With DFT-PBEsol, we obtain for CuAuHf (space group No. 129) (remark: without LO-TO splitting) a top zone-centre optical mode of 195 cm^-1.
Calculations on antiperovskite tetramanganese nitride (+0.5% uniaxial strain along [001]) with PET-OMat-S (machine-learned potential) (remark: without LO-TO splitting) yield a top zone-centre optical mode of 617 cm^-1.
Calculations on PtRu2 (space group No. 71) with DFT-PBEsol (remark: without LO-TO splitting) yield a top zone-centre optical mode of 213 cm^-1.
Experiment gives BaSbO3 (breathing-distorted cubic perovskite, Fm-3m) a highest zone-centre phonon of 672 cm⁻¹ (powder, Raman scattering). Calculations on BaSbO3 (space group R3) with DFT-HSE06 (remark: without LO-TO splitting) yield a top zone-centre optical mode of 694 cm^-1.
With DFT-PBEsol, we obtain for Ga3BP4 (space group No. 160) (-2% uniaxial strain along [0001]) (remark: without LO-TO splitting) a top zone-centre optical mode of 738 cm^-1.
As measured, Si0.5Ge0.5 (diamond-type random alloy, Fd-3m) has a highest zone-centre phonon of 490 cm⁻¹ (film, 300 K, Raman scattering). With DFT-r2SCAN, we obtain for SiGe (space group No. 24) (remark: without LO-TO splitting) a top zone-centre optical mode of 479 cm^-1.
With PET-OMAD-S+D3(BJ) (machine-learned potential), we obtain for gallium monochloride (GaCl) (space group No. 12) (remark: without LO-TO splitting) a top zone-centre optical mode of 317 cm^-1.
Calculations on VAsO5 (space group P4/nmm) with rVV10 (remark: without LO-TO splitting) yield a top zone-centre optical mode of 968 cm^-1.
With DFT-r2SCAN, we obtain for Ba3As2P4N8O6 (space group No. 2) (+2.4% uniaxial strain along [001]) (remark: without LO-TO splitting) a top zone-centre optical mode of 1183 cm^-1.
With DFT (LDA), we obtain for RhAsSe (space group No. 198) (remark: without LO-TO splitting) a top zone-centre optical mode of 283 cm^-1.
With r2SCAN+D3(BJ)-ATM, we obtain for Mg2CdZnO4 (space group Cm) (remark: without LO-TO splitting) a top zone-centre optical mode of 578 cm^-1.
With DFT-PBEsol, we obtain for InAg3Ba2 (space group No. 8) (remark: without LO-TO splitting) a top zone-centre optical mode of 129 cm^-1.
Calculations on CmPd2 (space group Fd-3m) with DFT-r2SCAN (remark: not the ground state; without LO-TO splitting) yield a top zone-centre optical mode of 253 cm^-1.
With PET-OMAD-S (machine-learned potential), we obtain for InAgAuCa (space group No. 216) (remark: without LO-TO splitting) a top zone-centre optical mode of 206 cm^-1.
With SevenNet-l3i5+D3(BJ) (machine-learned potential), we obtain for AgAuS (space group P21/m) (+2% biaxial strain in the (100) plane) (remark: without LO-TO splitting) a top zone-centre optical mode of 323 cm^-1.
In the lab, unstrained MgSiO3 (R-3) shows a highest zone-centre phonon of 802 cm⁻¹ (powder, 293 K, Raman spectroscopy). With DFT-PBEsol, we obtain for magnesium metasilicate (MgSiO3) (space group No. 12) (+2.4% biaxial strain in the (001) plane) (remark: without LO-TO splitting) a top zone-centre optical mode of 1012 cm^-1.
Calculations on W2ZrTa3 (space group No. 123) (+3% uniaxial strain along [001]) with DFT-HSE06 (remark: without LO-TO splitting) yield a top zone-centre optical mode of 182 cm^-1.
Calculations on In2Mg (space group C2/m) with DFT-PBEsol (remark: without LO-TO splitting) yield a top zone-centre optical mode of 191 cm^-1.
Calculations on CuNa2CsO2 (space group No. 139) with DFT-r2SCAN (remark: without LO-TO splitting) yield a top zone-centre optical mode of 607 cm^-1.
With MACE-MPA-0 (machine-learned potential), we obtain for Al3In3Sb2As4 (space group No. 156) (remark: without LO-TO splitting) a top zone-centre optical mode of 337 cm^-1.
With PET-OMAD-S (machine-learned potential), we obtain for Cu4BaAs2 (space group No. 65) (at 20 GPa) (remark: without LO-TO splitting) a top zone-centre optical mode of 322 cm^-1.
With DFT (LDA), we obtain for K2NaF3 (space group No. 139) (remark: without LO-TO splitting) a top zone-centre optical mode of 335 cm^-1.
With DFT-r2SCAN, we obtain for InPt2Ti (space group No. 225) (remark: without LO-TO splitting) a top zone-centre optical mode of 183 cm^-1.
Calculations on AuPdPtHf (space group No. 119) with DFT-r2SCAN (remark: without LO-TO splitting) yield a top zone-centre optical mode of 166 cm^-1.